First-principles data

Formula  Symmetry  System  Theory  Remark  Result  lab value
Ge₇O₃₂Sr₁₆W  P1  -  r2SCANh  -  magnetization M 0.00 μB/atom  -
S₂Sr  I4/mcm  -  r2SCAN+rVV10  -  electron effective mass in the lightest direction 0.43 m_0; largest principal value of the conduction-band effective mass tensor 1.73 m_0; vertical energy gap from the conduction band edge to the next band up 0.73 eV; smallest vertical gap to the next band up among states near the conduction band edge 0.55 eV; abs(Ec↑ − Ec↓) 0.00 eV; effective hole mass mh* along the direction of smallest mass 0.39 m_0  -
double perovskite IrLa₂NaO₆  -  -  r2SCAN  -  E_form -2.53 eV/atom  -
O₄Rb₄Th  C2/m  -  HSE06  -  calculated direct band gap 2.53 eV; calculated band gap with SOC 2.19 eV  -
ThPt2Zn4  P42/mnm  (201) surface  r2SCAN  -  E_vac − EF 3.89 eV  -
HP-LaPdSn  -  hydrogen interstitial defect  r2SCAN  -  binding energy of a single interstitial H atom 0.34 eV; excess volume of the cell with one added H atom over the pristine cell 3.6 Å3; total magnetic moment of the cell with one extra H atom relative to the pristine cell 0.78 Bohr magnetons  -
La₈O₃₂OsV₇  P1  -  HSE06  the magnetic order is undecided  magnetization M 0.02 μB/atom  -
BFe₅Si₂  I4/mcm  (001)-oriented surface  RPBE  -  RPBE-calculated hydrogen adsorption energy ΔE_H* -0.28 eV; RPBE-calculated sulfur adsorption energy ΔE_S* -1.98 eV; RPBE adsorption energy of H relative to that of S 1.69 eV  -
AgKO₆P₂  P2₁/c  -  HSE06  -  E_form -2.02 eV/atom  -
antiperovskite Co₃InN  -  (100)-oriented surface  r2SCAN  on the CoIn side of (100), N next to Co and In, H to Co  ΔE‡_diss(NH₃*, r²SCAN) 1.35 eV; r²SCAN barrier height Eb for dissociative chemisorption of gaseous NH₃ 0.64 eV; NH₃ dissociation TS energy (r2SCAN) 0.637 eV  -
BeP₂  C2/c  -  the study of doping limits (r2SCAN, against HSE06's band edges)  -  n-type doping limit (E_CBM − EF) -0.92 eV; p-type doping limit above the VBM -0.67 eV  -
C₃PbTi₄  P6₃/mmc  (0001)-oriented surface  r2SCAN+rVV10  -  E_vac − EF 4.80 eV  -
CsSmZnTe3  Cmcm  -  derived from HSE06, and from the study of doping limits (r2SCAN+rVV10, against HSE06's band edges)  -  Fermi energy range ΔEF between the two doping limits 2.02 eV  -
CLaO  C2/m  -  HSE06  -  calculated direct band gap 4.34 eV  -
Zr2TiN  Immm  dilute Co solute  r2SCAN  -  Co solution enthalpy 1.63 eV; enthalpy of dissolution per Co atom at saturation 2.30 eV; ΔV_rel(Co) -5.9 Å3  -
Ca₂MoO₅  C2  (001)-oriented surface  r2SCAN  -  valence band maximum below the vacuum level 5.46 eV  -
orthorhombic perovskite NaO₃U  -  -  r2SCAN+U  -  atomic volume 14.1 Å³ per atom  volume 14.14 Å³/atom (diffraction)
CuInSSe  I2₁2₁2₁  -  HSE06  -  calculated Eg 1.01 eV  CuInSSe (I-42d): band gap 1.25 eV (powder, diffuse reflectance)
HfZrO  P21/c  neutral O vacancy  r2SCAN  -  net moment change per monovacancy (ΔM_vac) 0.00 Bohr magnetons  -
MnCo5Ge3  P63/mcm  (10-10) surface  r2SCAN  -  r2SCAN E_ads(CO₂, molecular) -0.12 eV  -
CaHf₂Ir₃  P4/mmm  (001)-oriented surface  the study of adsorption in HSE06 (starting from r2SCAN's structures)  -  adsorption energy E_ads of CO calculated with the HSE06 hybrid functional -1.127 eV  -
ordered Sr₀.₈Ca₀.₂Cl₂  Immm  -  HSE06  -  calculated direct band gap 6.57 eV; calculated band gap with SOC 6.52 eV; calculated density 2.95 g/cc; energy relative to competing phases 14 meV atom⁻¹  -
PRhTa  Pnma  -  r2SCAN  -  atomic volume 14.1 Å³ per atom  -
CaFe2O4-type BaGd₂O₄  -  -  r2SCAN (on a learned potential's structures, which DFT didn't relax again where its forces were small, with any size correction from that potential's own relaxations)  -  Em (Cu_i, lowest-barrier path) 1.059 eV  -